rVV10 run on h-BN, -1.2% biaxial strain in the (0001) plane finished: computed minimum direct band gap = 3.682 eV [lab value: BN (hexagonal (h-BN), P63/mmc): smallest direct gap 6.4 eV (film, 300 K, photocurrent spectroscopy)]